Simulation summary

Within PET-MAD-S 1.6 (machine-learned potential), Hf2ZrWC4 [C2/m] is found to have an E_form of -0.83 eV/atom.

BiSb3S2Te4 [Cm] was studied in SevenNet-l3i5+D3(BJ) (machine-learned potential), where its mean atomic volume equals 28.9 Å³ per atom.

An arsenic dopant on a tin site (As_Sn) (8-fold site) in Sn3Ba5 [Fmmm] (1 in every 12 substituted) was studied in GGA-PBEsol, where its DOS within ~0.4 eV of EF equals 0.624 states/eV per atom.

A sheet of HfSSe was studied in r²SCAN, where its E_vac − E_VBM equals 5.93 eV.

RuMnP2 (0 0 1) [P2_1/m] (6.0 Å thick film) was studied in GGA-PBEsol (remark: doubtful), where its E_surf equals 2.39 J m⁻².

Within GGA-PBE, CoNiGeSi [Pmc21] is found to have a DOS within ~0.2 eV of EF of 0.348 states/eV per atom.

Within GGA-PBEsol, a neutral Sr vacancy (9-fold site) in SrSi2 [Pnma] (24-atom cell, Si-rich) is found to have an E_f of 3.15 eV.

Within GGA-PBEsol, the (010) surface of AlBN2 [Pmc21] (5.0 Å film) is found to have an electron affinity χ of 3.30 eV.

Within GGA-PBE, WSiC2 [P63mc] is found to have a DOS within ~0.4 eV of EF of 0.394 states/eV per atom.

Experiment gives Ge (Fd-3m) a bulk modulus of 75 GPa (diamond, single crystal, adiabatic). Within GFN1-xTB (tight binding), diamond-cubic germanium [Fd-3m] is found to have a bulk modulus B of 70 GPa.

A sheet of arsenic selenide [P2_1/c] (3L) was studied in r²SCAN, where its E_vac − E_VBM equals 5.26 eV.

GaInNAs (11-20) [R3m] (5.4 Å thick film) was studied in r²SCAN, where its computed smallest valence-to-conduction band gap at the same k-point equals 0.775 eV.

Within GGA-PBE, a neutral Al vacancy in Ti2AlN [P63/mmc] (32-atom cell) is found to have an avg. 1NN radial relaxation around the defect (+ outward, − inward) of -0.008 Å and a maximum host-atom displacement of 0.049 Å.

Within MACE-MPA-0 (machine-learned potential), MnCoPdNi [Pmm2] is found to have a bulk modulus B of 163 GPa.

Within GGA-PBEsol, ordered CuTe0.5Se0.5 (11-20) [P-6m2] (8.1 Å thick film) is found to have an E_vac − EF of 5.11 eV.

The (11-20) surface of Si2CGe [P3m1] (3.4 Å film) was studied in GGA-PBE (remark: doubtful: it includes the strain energy of another functional's geometry), where its E_surf equals 0.41 J m⁻².

When bulk HgS (cinnabar (alpha), P3121) is measured, the band gap is 2.1 eV (direct). Within GGA-PBEsol, mercuric sulfide (10-10) [P6_3mc] (7.2 Å thick film) is found to have a computed smallest valence-to-conduction band gap at the same k-point of 0.345 eV.

Experimentally, WGe2 (I4/mmm) has a = 3.32, c = 8.192 Å (β, C11b MoSi2-type, high-pressure synthesised phase) and a density of 12.1 g/cm³ (MoSi2 type, X-ray density, Ge-rich limit of homogeneity range, X-ray powder diffraction). Within r²SCAN, WGe2 [I4/mmm] is found to have a cell parameter a of 3.323 Å, a lattice parameter c of 8.184 Å, a density of 12.09 g cm⁻³, an average nearest-neighbor distance ⟨dNN⟩ of 2.672 Å and a shortest interatomic distance of 2.658 Å.

The (010) surface of Pb2Si [Imm2] (6.9 Å film) was studied in PET-OMAD-S (machine-learned potential) (remark: doubtful: the cells may differ in a second way, such as a distortion that only some of them made, so their differences needn't come from the stated change), where its E_surf equals 0.20 J m⁻².

Within GGA-PBEsol, MoWN (1 0 0) [I-4m2] (6.3 Å thick film) is found to have an E_vac − EF of 4.10 eV.

ordered Sn0.5Si0.5O2 [C222_1] was studied in GGA-PBEsol, where its mean atomic volume equals 16.3 Å³ per atom.

In the lab, LiAlO2 (P41212) shows a formation enthalpy of -1188.7 kJ/mol (γ, 298.15 K, solution calorimetry). LiAlO2 [P41212] was studied in SevenNet-0 (machine-learned potential), where its E_form equals -2.77 eV/atom.

Zr2HfN3 [Immm] was studied in GGA-PBE, where its E_form equals -1.77 eV/atom.

Within GGA-PBE, a sheet of NiIBr (remark: doubtful) is found to have an electron affinity χ of 4.55 eV.

Experimentally, SiO2 (P3221) has a volume of 12.54 Å³/atom (diffraction). silicon dioxide [Pna2_1] was studied in MACE-MPA-0 (machine-learned potential), where its mean atomic volume equals 15.7 Å³ per atom.

PtIrGeSi (1 0 0) [Pmn2_1] (3.6 Å thick film) was studied in optB88-vdW (remark: doubtful: it includes the strain energy of another functional's geometry), where its E_surf equals 1.19 J m⁻².

The (100) surface of NbMnGe4 [C2/m] (4.2 Å film) was studied in GGA-PBE, where its magnetization M equals 0.52 Bohr magnetons per atom.

beta-nickel monoaluminide (1 1 0) (10.1 Å thick film) was studied in GGA-PBEsol, where its DOS within ~0.2 eV of EF equals 0.492 states/eV per atom.

Within MACE-MPA-0 (machine-learned potential), CoTiSi (0 0 1) [Pnma] (13.8 Å thick film) is found to have an E_surf of 2.78 J m⁻².

Al5GaInPAs6 [Cm] was studied in GFN1-xTB (tight binding), where its mean atomic volume equals 22.4 Å³ per atom.

Within LDA, zinc germanium nitride (10-10) [R-3m] (4.3 Å thick film) is found to have an E_vac − EF of 5.05 eV.

Within GGA-PBE, a neutral C vacancy (next to 3 Nb and 3 Ta) in TaNb2WC2 [P3m1] (24-atom cell, from the pure elements) is found to have an E_f of 2.95 eV.